When bulk In3PAs2 (alloy, F-43m) is measured, the band gap is 0.7 eV (0 K, transmission edge and photoluminescence). When a (112̄0) slab of In₃PAs₂ in P3m1 (d_slab = 4.3 Å) is calculated with DFT (LDA), the calculated smallest direct gap is 1.759 eV.
We ran HSE06@PBE on In₂SbI in P6₃mc and found that its calculated smallest direct gap is 1.361 eV.
We ran rSCAN on a (010) slab of ordered Hf₀.₅Ti₀.₅O₂ in P2₁2₁2 (d_slab = 7.6 Å) and found that its electron affinity is 3.93 eV.
When Ga₂NAs in R3m is calculated with PBE+D3, the calculated band gap is 0.00 eV.